Computed values

When the (0001) surface of Zr8C7Te2 (space group P-3m1) is calculated with r2SCAN, the E_surf is 0.05 J/m2.
We ran r2SCAN on the (0 2 3) facet of Mo9Zn7Al20 (space group C2/m) and found that its work function Φ is 4.43 eV.
When ScTaO4 (space group I-4m2) is calculated with HSE06, the calculated bandgap is 4.26 eV.
We ran r2SCAN+rVV10 on a neutral In monovacancy in CuAu-ordered AgInSe2 (space group P-4m2) and found that its total magnetic moment difference (cell with one vacancy minus perfect cell) is 1.61 Bohr magnetons.
We ran r2SCAN+rVV10 on Hf2CuPb (space group P4/nmm) and found that its ρ is 12.43 g/cc, its decomposition energy ΔE_d (compound minus competing phases) is 165 meV per atom, its cohesive energy is 5.18 eV atom⁻¹ and its total DOS at the Fermi energy is 0.82 per eV per atom.
When 24R-SiC is calculated with r2SCAN, the ρ is 3.17 g/cc and the cohesive energy is 6.34 eV atom⁻¹. Experimentally, SiC (4-layer polytype, P63mc) has a density of 3.2 g/cm³ (ceramic, sintered, mixed 4H/6H, powder with 1.69 wt% O). Experimentally, SiC (phase not stated) has a cohesive energy of 295 kcal/mol (four-coordinate structure).
We ran r2SCAN on Hf2As4O13 (space group P2_1) and found that its ρ is 4.77 g/cc, its decomposition energy ΔE_d (compound minus competing phases) is 64 meV per atom and its cohesive energy is 5.27 eV atom⁻¹.
We ran r2SCAN+rVV10 on the (01-11) facet of CaMg2N2 (space group P-3m1) and found that its E_surf is 1.18 J/m2.
We ran r2SCAN+rVV10 on the (10-12) facet of K2Hg (space group P6_3/mmc) and found that its work function Φ is 2.13 eV.
When RbAgZrS3 (space group Cmcm) is calculated with r2SCAN, the formation enthalpy is -1.35 eV atom⁻¹.
When C15 CaPt2 is calculated with r2SCAN, the γ (most stable face and termination) is 1.22 J/m2, the work function of the most stable termination of the lowest-energy surface is 2.03 eV and the platinum share of the lowest-energy facet viewed down the surface normal is 68 %.
We ran r2SCAN+rVV10 on Sc6Ge5Se18 (space group P-3m1) and found that its atomic volume is 24.7 Å^3/atom.
When Si2ON2 (space group R-3m) is calculated with rev-vdW-DF2, the calculated bandgap is 4.03 eV.
When Ni2Sc2O7 (space group Fd-3m) is calculated with HSE06, the calculated bandgap is 2.00 eV.
We ran r2SCAN+rVV10 on the (3 1 0) facet of HfTa3 (space group Fm-3m) and found that its E_surf is 2.64 J/m2.
We ran r2SCAN on PdTi4Te8 (space group P-3m1) and found that its formation enthalpy is -0.71 eV atom⁻¹.
We ran r2SCAN on TiCu2P2 (space group P-3m1) and found that its formation enthalpy is -0.61 eV atom⁻¹.
When the (1 0 0) facet of Cu2HgGeTe2Se2 (space group C2) is calculated with r2SCAN+rVV10, the E_surf is 0.44 J/m2.
We ran r2SCAN+rVV10 on BaLa5AlSnO2 (space group P4/mmm) and found that its γ (most stable face and termination) is 0.38 J/m2 and its work function of the most stable termination of the lowest-energy surface is 2.00 eV.
When Rb6SbTe5O11F7 (space group P-1) is calculated with HSE06, the calculated E_g^dir is 4.81 eV and the calculated E_g^SOC is 4.75 eV.
We ran HSE06 on CuGeO3 (space group Pmma) (remark: the magnetic order is undecided) and found that its magnetic moment is 0.00 Bohr magnetons per atom.
When Pt2InGa (space group P2_1/m) is calculated with r2SCAN, the ρ is 13.04 g/cc, the decomposition energy ΔE_d (compound minus competing phases) is -16 meV per atom, the cohesive energy is 4.83 eV atom⁻¹ and the total DOS at the Fermi energy is 0.24 per eV per atom.
We ran r2SCAN on KNaTa2O6 (space group Fm-3m) and found that its ρ is 6.91 g/cc, its decomposition energy ΔE_d (compound minus competing phases) is 14 meV per atom and its cohesive energy is 6.39 eV atom⁻¹.
We ran r2SCAN on TiSi (space group P2_13) and found that its formation enthalpy is -0.47 eV atom⁻¹. When TiSi (Pnma) is measured, the formation enthalpy is -145 kJ/mol, or -0.752 eV/atom (direct reaction calorimetry).